crystal, symmetry, system, functional, remark, result, experimental value
monoclinic HfO2, P21/c, "Ti substituting for Hf, 1 in 8", PBEsol, -, cell parameter a 5.065 Å; b-axis lattice constant 5.139 Å; c 5.245 Å; mean dopant-site bond length (CN = 7) 2.083 Å; per-atom volume change ΔV/V0 -1.735 %, -
C14 YOs2, P63/mmc, -, PBEsol, -, formation energy from the elements -0.3 eV per atom, "formation enthalpy -74.4 kJ/mol (powder, direct synthesis calorimetry at 1473 K)"
Co4WNb, F-43m, "neutral antisite W on the Co sublattice, 24 atoms per supercell, pure elements as reference", MACE-MPA-0 (machine-learned potential), -, formation enthalpy 0.8 eV, -
AlGa4InN6, P3m1, "neutral vacancy on the N sublattice (site 5 of 6), supercell of 36 atoms", PBE, doubtful, net spin magnetisation per cell 0.440 μ_B; largest atomic spin magnetic moment 0.026 μ_B, -
ZnCu, -, "film with its surfaces parallel to the (110) planes, thickness ~8 Å, Ti replacing the outermost Cu atoms", PBE, -, computed band gap 0.0 eV, -
BiSb3Se2Te4, Cm, "atomically thin sheet, 2-layer", PBEsol+D3(BJ), -, electron affinity χ 4.5 eV, -
γ-InSe, R3m, "sheet, 3 layers", PBE0@PBE, -, valence band maximum below the vacuum level 6.1 eV, -
PtPdNa4As4(100) slab, C2/m, 20.4 Å slab, PBE, -, work function 2.3 eV, -
lithium oxychloride (Li3OCl), Pm-3m, "substitutional N on the O site, substitution level 1/8", AM05, -, net spin magnetisation per cell 0.998 μ_B; largest atomic spin magnetic moment 0.530 μ_B, -
MnP-type CrP, Pnma, -, PBEsol, -, electronic DOS in a window of about ±0.2 eV centered on the Fermi energy 0.822 states/eV per atom, -
antifluorite rubidium selenide(110) slab, Fm-3m, 17.2 Å slab, PBE+D3, -, electron affinity χ 1.8 eV, -
In2SeS, R3m, -, HSE06@PBE, -, computed largest eigenvalue gap in the neighborhood of the Fermi level 1.109 eV; computed E_LUMO − E_HOMO 1.109 eV, -